Calculated properties

compound & symmetry & case & method & total (electronic + ionic) dielectric constant & expt. \\
\hline
Li$_4$AgCl$_5$ & R3m & with the lattice vectors of Li$_4$AgBr$_5$ & r²SCAN & 6.9 & - \\
double perovskite Ca$_3$WO$_6$ & - & - & r²SCAN & 23.9 & static permittivity = 15.3 (polycrystal, microwave dielectric measurement) \\